Calculated properties

Compound, Space group, System, Functional, Remark, Result, measured
BaGeAs2O8, C2/m, -1% equibiaxial strain in (001), DFT-PBEsol, -, lowest zone-center optical phonon frequency (negative if imaginary) 57.91 1/cm, -
V2MoN3 (vanadium molybdenum nitride), R32, -, TPSS, -, density of electronic states g(E) within roughly 0.2 eV on either side of the Fermi level 0.424 states/eV per atom, -
Hf4In2CO, P-3m1, -, DFT-PBEsol, -, atomic volume 16.8 Å^3/atom, -
silver aluminum sulfide, P3m1, -, hybrid DFT (HSE06), -, atomic volume 18.4 Å^3/atom, volume = 18.14 Å³/atom (diffraction)
Ga5N3P2, R3m, -, HISS, -, density of electronic states g(E) within roughly 0.2 eV on either side of the Fermi level 0.017 states/eV per atom, -
KRb3Ge2As4, Cm, -, DFT-PBEsol, -, atomic volume 32.2 Å^3/atom, -
In2Ga2As3Sb, P3m1, +0.8% uniaxial strain along [1-100], DFT-PBEsol, -, atomic volume 27.0 Å^3/atom, -
Hf4SbC2As, P-6m2, -, r2SCAN-L, -, density of electronic states g(E) within roughly 0.2 eV on either side of the Fermi level 0.511 states/eV per atom, -
MgLa2O4 (magnesium lanthanum oxide), Imma, same cell size and shape as MgY2O4, hybrid DFT (HSE06), -, theoretical minimum vertical band gap 3.684 eV, -
Nb4VCrC2N4, Cm, -3% equibiaxial strain in (100), hybrid DFT (HSE06), -, theoretical VBM–CBM gap 0.00 eV, -
CuPt-type In0.5Al0.5P, -, -, GW (G0W0 from PBEsol), -, theoretical minimum vertical band gap 2.290 eV, "In0.5Al0.5P (alloy, F-43m): smallest direct gap = 2.69 eV (film, 5 K)"
YHfB4 (yttrium hafnium boride), Immm, -, MS2, doubtful: it includes the strain energy of another functional's geometry, enthalpy of formation -0.77 eV/atom, -
ZrVGa intermetallic, P4/nmm, -, DFT-PBEsol, -, density of electronic states g(E) within roughly 0.2 eV on either side of the Fermi level 0.955 states/eV per atom, -
LaPdSi, I41md, +2.25% uniaxial strain along [110], OFR2, -, atomic volume 22.1 Å^3/atom, -
KCaSb (potassium calcium antimonide), P4/nmm, -, DFT (r2SCAN), doubtful, hole effective mass mh* harmonically averaged over directions 2.253 mₑ, -
ordered Sn0.6Si0.3Ge0.1, R3m, "uniaxial ε_[11-20] = +1%, ε⊥ = 0", DFT-PBEsol, without LO-TO splitting, ω_max(Γ) 352 1/cm, -